First-principles data

| crystal | space group | case | functional | remark | result | observed |
|---|---|---|---|---|---|---|
| Be2Ge3O8 | P2/m | - | r²SCAN | - | enthalpy of formation -2.1 eV atom⁻¹ | - |
| LiPd4O5 | P2/m | - | anisotropic Eliashberg theory in PBEsol | - | critical temperature within the anisotropic Migdal–Eliashberg formalism 0.0 K | - |
| Sr3TeO6 | I41/a | - | HSE | - | enthalpy of formation -2.4 eV atom⁻¹ | - |
| V5B2S2 | Cmce | - | GGA-PBEsol | - | ρ_calc 5.77 g/cm³; decomposition energy (negative if stable) 95 meV atom⁻¹; total DOS at the Fermi energy 0.60 per eV per atom | - |
| α-Pb3V2O8 | C2 | - | a switching path (energies and Berry phases in r2SCAN+U) | - | intrinsic coercive electric field E_c 8.4 MV/cm | - |
| Ba3Ir2O9 | P63/mmc | - | HSE | - | ω_max(Γ) in HSE06 without LO-TO splitting 810 cm⁻¹ | - |
| triclinic WO3 | - | - | HSE | - | calculated energy band gap 3.0 eV | band gap 2.6 eV (δ (triclinic), before transition to ε phase near -40 C) |
| BaFeN3 | Amm2 | - | r²SCAN | - | calculated energy band gap 0.2 eV | - |
| AgTe2 | P-3m1 | - | rev-vdW-DF2 | - | magnetic moment 0.0 μB/atom | - |
| SrLaAl3O7 | Cmm2 | - | HSE | - | calculated minimum direct energy gap 6.27 eV | - |
| Mg4NiO5 | I4/mmm | temperature: 300 | Boltzmann equation in PET-OMat, on a structure that the potential relaxed and DFT didn't | - | wave-like tunneling fraction of κ_L at 300 K from the Boltzmann transport equation with a machine learning potential 3.39 %; relative contribution of four-phonon processes to the scattering of heat-carrying modes at 300 K, from the Boltzmann transport equation with a machine-learned potential 7.4 %; phonon mean free path at which the normalized cumulative κ_L reaches 0.5 (BTE with an MLFF, T = 300 K) 34.6 nm; κ_L along a at 300 K (MLIP, BTE) 24.22 W/mK; κ_L along b at 300 K (BTE, MLIP) 24.22 W/mK; phonon thermal conductivity along the c axis at 300 K from the BTE with an ML potential 15.42 W/mK | - |
| Fe3Co2Ir3 | R-3m | - | r²SCAN | - | volume per atom 13 A^3/atom | - |
| Ti7Cd3C4 | R-3m | - | r²SCAN | - | volume per atom 14 A^3/atom | - |
| SbAsSe3 | R3m | - | r2SCAN+rVV10 | - | bulk modulus B 38 GPa | - |
| CuPd3O4 | Pmna | temperature: 300 | Boltzmann equation in the hybrid HSE06 | without scattering by spins | average lattice thermal conductivity at 300 K from the Boltzmann transport equation (HSE06) 74.21 W/mK; lattice contribution to the thermal conductivity at 300 K, minimized over direction (Boltzmann equation, HSE06 hybrid functional) 67.41 W/mK; anisotropy factor κ_lat(max)/κ_lat(min) at T = 300 K from the BTE with the HSE06 hybrid functional 1.15 | - |
| IrV3O9 | C2/c | - | r2SCAN+U | - | bulk modulus B 47 GPa | - |
| TiTa3B8 | P6/mmm | - | r²SCAN | - | volume per atom 9 A^3/atom | - |
| PdBr2 | Pnnm | temperature: 600, bands: hse06, carriers: electrons, doping: 19 | AMSET without the carriers' screening of phonons (r2SCAN's bands fitted to HSE06's, with spin-orbit coupling) | - | AMSET thermopower at n = 10¹⁹ cm⁻³ and T = 600 K -473 μV/K | - |
| BiNiO3 | Pnma | - | r2SCAN+U | - | bulk modulus B 138 GPa | - |
| CsSnCl3 | I23 | - | HSE | - | calculated minimum direct energy gap 1.84 eV | CsSnCl3 (Pm-3m): optical gap 2.83 eV (at room temperature, by diffuse reflectance, on a powder) |
| Ta4N5 | I4/m | - | GGA-PBEsol | - | electron-phonon-coupling-weighted log-average phonon energy 20.0 meV; London penetration depth λ_L in the clean limit 47 nm; ξ_clean 139 nm; relative spread of the superconducting gap Δ_k across the Fermi surface 47 %; λ × mean-squared phonon energy 783 meV² | - |
| ZnTiO3 | Ima2 | - | r²SCAN | - | magnetic moment 0.0 μB/atom | - |
| BaAs2O6 | P-31m | - | HSE | - | calculated energy band gap 5.6 eV | - |
| VSi2(010) | F222 | - | r²SCAN | - | surface energy 2.2 J/m² | - |